GeSb2Sc2Te7 [P-3m1], selenium atom occupying a tellurium lattice site (Se_{Te}) (next to 3 Sc), 1 out of 21; DFT-HSE06; calculated width of the largest electronic gap close to EF 0.534 eV; calculated E_LUMO − E_HOMO 0.534 eV
intermetallic NiCu2Al [I4/mmm], (100) surface plane, t_film = 3.5 Å; vdW-DF2 (remark: doubtful: it includes the strain energy of another functional's geometry); surface energy 1.20 J/m2
intermetallic Sr2MgAg4Ga3 [P-4m2], neutral gallium interstitial (Ga_{i}), supercell size: 30 atoms; DFT-HSE06; density of states N(E) averaged over approximately EF ± 0.4 eV 0.395 states/eV per atom
P4SbY5 [R-3m], (11-20) surface plane, t_film = 6.0 Å; rev-vdW-DF2 (remark: doubtful: it includes the strain energy of another functional's geometry); surface energy 1.66 J/m2
rock-salt CHf, fluorine atom occupying a carbon lattice site (F_{C}), x_F = 6.25%; HSE12s; density of states N(E) averaged over approximately EF ± 0.4 eV 0.152 states/eV per atom
scandium cobalt silicide Sc2CoSi2 [P4/mbm], (100) surface plane, t_film = 9.1 Å; DFT-HSE06; calculated VBM–CBM gap 0.00 eV
Al2PSb [I-42d]; DFT-PBEsol; calculated width of the largest electronic gap close to EF 1.106 eV; calculated E_LUMO − E_HOMO 1.106 eV
AuBr4Cl2Cs2Cu [I4/mmm], neutral missing bromine atom (v_{Br}), supercell size: 30 atoms; DFT-PBEsol; total spin moment per cell 1 Bohr magnetons; largest atomic spin magnetic moment 0.325 Bohr magnetons
intermetallic Sr2Pd3 [Cmce]; DFT-PBEsol; bulk modulus K 69 GPa
calcium niobium boride CaNbB4 [P6/mmm], (11-20) surface plane, t_film = 9.3 Å; DFT-HSE06; density of states N(E) averaged over approximately EF ± 0.2 eV 0.269 states/eV per atom
AsMgPSi [Cc], (010) surface plane, t_film = 16.5 Å; DFT (LDA); calculated minimum direct energy gap 0.995 eV
Al3As2P [C2], (100) surface plane, t_film = 5.9 Å; DFT (LDA) (remark: doubtful: it includes the strain energy of another functional's geometry); surface energy 1.02 J/m2
PrVO3 [Pm-3m]; MS-PBEl (remark: doubtful); average volume per atom 11.8 A^3/atom; vs experimental value: volume 11.77 Å³/atom (diffraction)
Rh2NiSn [Fm-3m], (110) surface, 4.3 Å film; optPBE-vdW; vacuum work function 4.81 eV
strontium magnesium iridium oxide SrMgIrO6 [P312], neutral strontium interstitial (Sr_{i}), supercell size: 27 atoms; AM05; density of states N(E) averaged over approximately EF ± 0.4 eV 0.637 states/eV per atom
intermetallic PdAg4Sn [C2/m], (010) surface plane, t_film = 8.5 Å; LDA (VWN); calculated VBM–CBM gap 0.00 eV
AsLa2O2PPd2 [P4mm], neutral missing lanthanum atom (v_{La}) (site 1 of 2), supercell size: 32 atoms; r2SCAN+D3(BJ)+SOC; density of states N(E) averaged over approximately EF ± 0.4 eV 0.320 states/eV per atom
stannite Cu2GeHgS4, zinc atom occupying a copper lattice site (Zn_{Cu}), 1 out of 8; N12 (remark: doubtful: it includes the strain energy of another functional's geometry); substitutional energy 0.12 eV
KAlSeS [C2]; SCAN; lowest photon energy hν with α ≥ 10 μm⁻¹ 4.633 eV; 589 nm reflectivity 11.74 %; 589 nm refractive index 2.043; k (589 nm) 0.000; 193 nm refractive index 2.457; k (193 nm) 1.193
S3SeSn4Te4 [P3m1], bismuth atom occupying a tin lattice site (Bi_{Sn}) (site 1 of 4), 1 out of 12; rVV10; density of states N(E) averaged over approximately EF ± 0.4 eV 0.498 states/eV per atom
intermetallic MgSc6Cu5 [Cmmm], neutral missing copper atom (v_{Cu}) (site 3 of 3), supercell size: 36 atoms; HSE12; density of states N(E) averaged over approximately EF ± 0.4 eV 0.495 states/eV per atom
intermetallic AuBi [Fm-3m], (110) surface plane, t_film = 14.4 Å; DFT-r2SCAN; density of states N(E) averaged over approximately EF ± 0.2 eV 0.483 states/eV per atom
orthorhombic Al6Mn, palladium atom occupying a manganese lattice site (Pd_{Mn}), 1 out of 6; DFT-r2SCAN; a-axis length 7.467 Å; length of lattice vector b 6.441 Å; c-axis length 8.781 Å; average nearest-neighbor distance at the 10-coordinate dopant site 2.620 Å; ΔV/V (per-atom volumes) 0.924 %
calcium cobalt arsenide CaCo6As4 [P-6m2], iridium atom occupying a cobalt lattice site (Ir_{Co}) (11-fold site), 1 out of 18; rVV10 (remark: doubtful: it includes the strain energy of another functional's geometry); substitutional energy 0.09 eV
intermetallic TaPd2Au6 [C2/m], (100) surface plane, t_film = 11.7 Å; vdW-DF-cx (remark: doubtful: it includes the strain energy of another functional's geometry); surface energy 1.44 J/m2
HfSnO4 [I41/amd]; DFT-HSE06; electron effective mass m* 0.39 m_e
yttrium copper fluoride YCuF6 [R-3], neutral missing fluorine atom (v_{F}), supercell size: 32 atoms; r2SCAN+D3(BJ); calculated width of the largest electronic gap close to EF 3.207 eV; calculated E_LUMO − E_HOMO 0.104 eV
aluminum tin oxide Al2SnO5 [Cmcm], neutral missing aluminum atom (v_{Al}), supercell size: 48 atoms; DFT-PBEsol; total spin moment per cell 3 Bohr magnetons; largest atomic spin magnetic moment 0.608 Bohr magnetons
potassium manganese selenide K2MnSe2 [Ibam], zinc atom occupying a manganese lattice site (Zn_{Mn}), 1 out of 6; r2SCAN+rVV10 (remark: not the ground state); calculated width of the largest electronic gap close to EF 1.966 eV; calculated E_LUMO − E_HOMO 1.966 eV
CdHgSb8Sn4Zn2 [C2]; DFT-r2SCAN; density of states N(E) averaged over approximately EF ± 0.4 eV 0.148 states/eV per atom; mixing enthalpy with respect to Ama2 HgZnSn2Sb4 and Ama2 CdZnSn2Sb4 0.293 meV per atom
Ga2Ge2O7 [C2/m], (010) surface, 8.5 Å film; DFT-r2SCAN; valence band maximum below the vacuum level 8.25 eV
intermetallic CrIrCo2 [Cmcm], copper atom occupying a cobalt lattice site (Cu_{Co}), 1 out of 16; DFT-PBEsol; spin polarisation near the Fermi level -3.33 %